DFT results

| Formula | Symmetry | System | Functional | Remark | Cell volume per atom [Å3/atom] | lab value |
|---|---|---|---|---|---|---|
| tetragonal W₅Rh | P4/mmm | - | DFT-r2SCAN | - | 15.7 | - |
| orthorhombic CBr₄N₂S₃ | Pna2₁ | external pressure of 1 GPa | PET-OMAD-S+D3(BJ) (machine-learned potential) | - | 20.3 | - |
| monoclinic CdTiVO₄ | Cm | - | DFT-PBEsol | doubtful | 10.7 | - |
| hexagonal AgCuSe | P6₃/mmc | - | SevenNet-l3i5 (machine-learned potential) | - | 18.4 | AgCuSe (Pmmn): volume = 17.57 Å³/atom (diffraction) |
| monoclinic CoPdNi₂Si₄ | Pm | biaxial ε∥ = -1.5%, (001) plane | GFN1-xTB (tight binding) | - | 13.6 | - |
| N | P63/mmc | +2% biaxial strain in the (0001) plane | r2SCAN+D3(BJ) | doubtful: two programs disagree under rev-vdW-DF2 | 20.7 | - |
| chalcopyrite AgInSe₂ | I4̄2d | biaxial ε∥ = +0.5%, (110) plane | DFT-PBEsol | - | 27.4 | unstrained AgInSe2 (I-42d): volume = 27.00 Å³/atom (diffraction) |
| orthorhombic SrCaIr₂In₈ | Pmm2 | - | PET-OMat-S (machine-learned potential) | - | 24.3 | - |
| monoclinic Ge₄Si₅C₃ | Pm | external pressure of 4 GPa | DFT-PBEsol | - | 15.3 | - |
| Fe3N2 | R-3c | spins 120° order | AM05 | - | 8.5 | - |
| tetragonal Mg₂HfPb | P4/mmm | - | DFT-PBEsol | - | 21.4 | - |
| hexagonal Ba₅As₃ | P6₃/mcm | biaxial ε∥ = +4.5%, (0001) plane | MACE-MPA-0 (machine-learned potential) | - | 39.7 | - |